compound & space group & functional & mean atomic volume [Å^3/atom] & experiment \\
\hline
Dy2FeGa6 & Fm-3m, No. 225 & r2SCAN & 17.9 & - \\
Li2Cu3 & P-1, No. 2 & r2SCAN & 13.2 & - \\
Y2Ge2O7 & P43212, No. 96 & r2SCAN & 13.1 & volume 13.02 Å³/atom (diffraction) \\
YTe2 & P4/nmm, No. 129 & r2SCAN+rVV10 & 28.9 & - \\